compound & symmetry & case & method & remark & result & expt. \\
\hline
Li$_2$CdSnS$_4$ & I$\bar{4}$2m, No. 121 & (001)-plane biaxial strain: -3% & HSE & - & theoretical direct band gap 3.057 eV & unstrained Li2CdSnS4 (Pmn21): band gap = 3.26 eV (powder, diffuse reflectance) \\
Ba$_3$BeN$_2$O & P4/mmm, No. 123 & - & PBE0+SOC & - & theoretical direct band gap 2.086 eV & - \\
Ag$_2$CdSiSe$_3$Te & Cm, No. 8 & - & HSE & - & theoretical direct band gap 1.251 eV & - \\
SiP & P$\bar{3}$m1, No. 164 & (0001)-plane biaxial strain: +1% & HSE06+D3(BJ) & - & theoretical direct band gap 2.504 eV & unstrained SiP (Cmc21): band gap = 1.71 eV \\
Sr2SeH2 & P-3m1 & - & GGA-PBEsol & - & theoretical direct band gap 2.582 eV & - \\
Li3ReO4 & I-42m & - & WC & - & theoretical direct band gap 0.844 eV & - \\
Sn$_4$N$_4$At$_3$Br & Fmm2, No. 42 & - & HSE06+D3(BJ) & - & theoretical direct band gap 1.232 eV & - \\
Na$_3$Nb$_2$BiO$_9$ & P$\bar{3}$m1, No. 164 & - & HSE & - & theoretical direct band gap 3.629 eV & - \\
Ga$_2$Al$_2$N$_3$P & Cmm2, No. 35 & (001)-plane biaxial strain: +0.5% & HSE & - & theoretical direct band gap 0.928 eV & - \\
ZnTe & P3m1 & - & LDA & - & theoretical direct band gap 0.983 eV & ZnTe (cubic, F-43m): band gap = 2.26 eV (300 K) \\
BaIn2Te4 & Cccm & - & MS-B86bl & - & theoretical direct band gap 1.398 eV & - \\
CaRuO$_4$ & I4$_1$/a, No. 88 & +1% biaxial (001) strain at constant perpendicular cell length & r²SCAN0 & - & theoretical direct band gap 3.433 eV; largest local spin magnetic moment μ$_{spin}$ 1.189 Bohr magnetons & - \\
Mg$_2$Zn$_3$S$_4$Se & R3m, No. 160 & - & r²SCAN & - & theoretical direct band gap 2.382 eV & - \\
ScAgTiS$_4$ & Imma, No. 74 & - & HSE & - & theoretical direct band gap 0.642 eV & - \\
Cd3AsClI2 & Pm, no. 6 & - & AM05+SOC & - & theoretical direct band gap 0.763 eV & - \\
ordered CdS$_{0.5}$Te$_{0.5}$ & P$\bar{4}$m2, No. 115 & +1.2% [100] uniaxial strain & TASK & - & theoretical direct band gap 1.772 eV & - \\
alpha-SnS & Pnma & at 1 GPa & v2-sregTM & - & theoretical direct band gap 1.142 eV & SnS (orthorhombic, Pnma) at ambient pressure: smallest direct gap = 1.3 eV \\
half-Heusler HfRhBi & - & - & N12 & - & theoretical direct band gap 0.306 eV & - \\
Zr$_3$GeO$_8$ & I$\bar{4}$2m, No. 121 & (110)-plane biaxial strain: +2% & HSE & - & theoretical direct band gap 5.864 eV & - \\
Ba$_3$GeSn$_2$O$_9$ & P$\bar{3}$m1, No. 164 & keeping the Ba$_3$PbSn$_2$O$_9$ lattice & HSE03 & doubtful & theoretical direct band gap 0.869 eV & - \\
GaAl$_5$Sb$_6$ & C222, No. 21 & - & HSE & - & theoretical direct band gap 1.592 eV & - \\
BeHg$_3$Te$_4$ & I$\bar{4}$2m, No. 121 & - & HSE & - & theoretical direct band gap 0.792 eV & - \\
RaSe & Fm$\bar{3}$m, No. 225 & keeping the RaTe lattice & HSE & - & theoretical direct band gap 2.637 eV & - \\
Cs$_2$Sr$_2$PBi & P4mm, No. 99 & - & HSE12 & - & theoretical direct band gap 1.719 eV & - \\
BaPbWO$_6$ & P312, No. 149 & - & DD-RSH-CAM & - & theoretical direct band gap 3.721 eV & - \\
MgZnSSe & Pmm2 & +1% biaxial strain in the (001) plane & HSE12 & - & theoretical direct band gap 3.502 eV; total energy per atom referenced to zero strain 0.748 meV per atom; ⟨σ$_∥$⟩ (tension positive) 0.667 GPa & - \\
OCl$_2$ & I4$_1$/amd, No. 141 & - & HSE06+D3(BJ) & - & theoretical direct band gap 3.087 eV & - \\
Na$_2$Ga$_2$O$_2$SSe & Pm, No. 6 & +2% biaxial (001) strain at constant perpendicular cell length & HSE & - & theoretical direct band gap 3.517 eV & - \\
ordered Ga$_{0.6}$Al$_{0.4}$As & I$\bar{4}$m2, No. 119 & - & HSE & - & theoretical direct band gap 1.831 eV & Ga0.6Al0.4As (alloy, F-43m): band gap = 1.92 eV (film, 296 K, band-edge photoluminescence peak energy, composition by AES) \\
NaZnSH & R-3m & - & HSE & - & theoretical direct band gap 3.924 eV & - \\
LaInO$_3$ & P6$_3$/mmc, No. 194 & at 8 GPa & HSE & - & theoretical direct band gap 4.288 eV & - \\
weberite Sr$_2$Sb$_2$O$_7$ & - & (001)-plane biaxial strain: -1.6% & HSE & - & theoretical direct band gap 3.889 eV & - \\